Calculated properties

Calculations on a substitutional Si impurity at the O site (SiO) (site 2 of 5) in β-MgMoO4 (substitution level 1/32) with HSE06 yield a calculated largest spacing between adjacent energy levels near the Fermi level of 1.838 eV, a calculated gap between the highest occupied and lowest unoccupied levels of 1.487 eV and a total spin magnetic moment of the cell of 2 μB. In experiments on MgMoO4 (C2/m), the optical gap is 4.97 eV (the energy at which the edge's Urbach tails converge, from 100 to 500 K, by optical absorption, on a single crystal).

Calculations on the (101) surface of Ru2CoAl3 (space group #123) (11.1 Å thick) with PBEsol yield a mean NN distance of 2.477 Å, a film thickness (nucleus to nucleus) of 9.899 Å and a shortest interatomic distance d_min of 2.381 Å.

Calculations on a substitutional Co impurity at the Pt site (CoPt) (site 2 of 4) in Ca2HfPt7P3 (space group #22) (substitution level 1/14) with HSE06 yield a density of electronic states g(E) within roughly 0.4 eV on either side of the Fermi level of 0.283 states/eV per atom.

Calculations on the (010) surface of Au2Sn2Sb (space group #36) (12.6 Å thick) with HSE12s yield an electron work function of 4.42 eV.

Calculations on the (100) surface of NbPd7 (space group #139) (9.8 Å thick) with HSE06 yield a calculated VBM–CBM gap of 0.00 eV.

With PBEsol, we obtain for the (11-20) surface of BaCdOS (space group #186) (10.4 Å thick) an E_vac − E_CBM of 2.58 eV.

With HISS, we obtain for the (100) surface of VRh2Pt (space group #40) (4.3 Å thick) a density of electronic states g(E) within roughly 0.2 eV on either side of the Fermi level of 0.800 states/eV per atom.

Calculations on the (10-10) surface of MgCuAs (space group #186) (7.1 Å thick) with vdW-DF yield a VBM depth below vacuum of 4.35 eV.

Calculations on the (010) surface of Ag5Cu4 (space group Fmmm) (4.0 Å film) with r2SCAN (remark: doubtful) yield an electron work function of 4.50 eV.

Calculations on the (110) surface of CuIrS2 (space group P21/m) (12.2 Å film) with r2SCAN yield an E_vac − E_CBM of 4.45 eV.

Calculations on Ge substituting for Al in Au6CuAl2 (space group Fmmm) (1 in 6) with HISS yield a density of electronic states g(E) within roughly 0.4 eV on either side of the Fermi level of 0.246 states/eV per atom.

With DD-PBE0, we obtain for CuBC4N4 (space group #215) a calculated largest spacing between adjacent energy levels near the Fermi level of 6.199 eV and a calculated gap between the highest occupied and lowest unoccupied levels of 6.199 eV.

With r2SCAN, we obtain for a substitutional Ga impurity at the Al site (GaAl) (site 1 of 3) in LaScAl4 (space group #51) (substitution level 1/16) an a of 5.480 Å, a length of lattice vector b of 5.593 Å, a unit-cell parameter c of 7.876 Å, an average distance from the impurity site to the 6 nearest atoms of 2.731 Å and a ΔV/V (per-atom volumes) of -0.269 %.

Calculations on a substitutional Mo impurity at the Cr site (MoCr) in CrRu3 (space group #187) (substitution level 1/9) with HSE06 (remark: doubtful: the cells may differ in a second way, such as a distortion that only some of them made, so their differences needn't come from the stated change) yield a density of electronic states g(E) within roughly 0.4 eV on either side of the Fermi level of 0.739 states/eV per atom.

With PBEsol, we obtain for a neutral Se-on-Ga antisite in a sheet of Ni5GaSe2 (32-atom cell, from the pure elements) a formation energy E_f of 1.84 eV.

With r²SCAN+rVV10, we obtain for a substitutional As impurity at the S site (AsS) in RaS2 (space group #15) (substitution level 1/16) a total spin magnetic moment of the cell of 1 μB and a maximum atom-resolved spin moment of 0.280 μB.

With PBEsol, we obtain for BaReF6 (space group R-3m) a GH of 22.32 GPa, a VRH Young's modulus of 58.96 GPa, an elastic constant C11 of 82.48 GPa, an elastic constant C12 of 41.32 GPa, an elastic constant C13 of 33.98 GPa and an elastic constant C33 of 112.4 GPa.

Calculations on CaMgF4 (space group I41md) with r2SCAN yield a Debye temperature ΘD from the average sound velocity of 411.9 K.

Calculations on SiO2 (space group #182) with WC (remark: doubtful: it includes the strain energy of another functional's geometry) yield a formation energy of -2.86 eV atom⁻¹. Measurements on SiO2 (cristobalite) find a formation enthalpy of -909.5 kJ/mol (298 K, marked uncertain).

With HISS, we obtain for a (110) film of Y4AgAl3 (about 10 Å thick, with In for the outermost Al) a calculated VBM–CBM gap of 0.00 eV.

Calculations on a substitutional I impurity at the Te site (ITe) (site 3 of 6) in ordered Cd0.25Zn0.75S0.25Te0.75 (space group #6) (substitution level 1/12) with AM05 (remark: doubtful: it includes the strain energy of another functional's geometry) yield an energy of substitution of 1.01 eV.

Calculations on a sheet of ZnS2C2O6F6 (space group #148) (2L) with HSE06+D3 yield a mean NN distance of 1.426 Å, a z_max − z_min of the atomic positions of 18.23 Å and an average interlayer spacing of 10.45 Å.

With BEEF-vdW, we obtain for the (100) surface of ordered PbSe0.8Te0.2 (space group #71) (8.7 Å thick) an E_vac − E_CBM of 3.85 eV.

Calculations on the (11-20) surface of KBiSTe (space group #160) (8.6 Å thick) with HSE12 yield a VBM depth below vacuum of 5.03 eV.

Calculations on the (101) surface of K2OsO2Cl4 (space group #139) (21.7 Å thick) with r²SCAN+SOC yield a VBM depth below vacuum of 6.37 eV.

With HSE06, we obtain for the (010) surface of Sr3Cu2O5 (space group #71) (7.8 Å thick) a calculated VBM–CBM gap of 0.64 eV.

With EAM (force field), we obtain for NiCuAl3 (space group P3m1) an elastic constant C44 of 18.32 GPa and a νH of 0.441.

With PBEsol, we obtain for Na2YScSe4 (space group #10) a static dielectric constant of 16.2.

With LDA, we obtain for the (110) surface of TiRuRhZn (space group #216) (10.6 Å thick) an electron work function of 4.89 eV.

Calculations on the (100) surface of CaLa2As2 (space group #127) (4.0 Å thick) with PBEsol yield an electron work function of 3.14 eV.

With HSE06, we obtain for the (110) surface of Zr2NbAg (space group #123) (7.2 Å thick) an electron work function of 4.11 eV.

Calculations on Ca6VO8 (space group I4/mmm) with r2SCAN yield a spin polarisation of the electronic states near the Fermi level of 100 % and a maximum atom-resolved spin moment of 1.012 μB.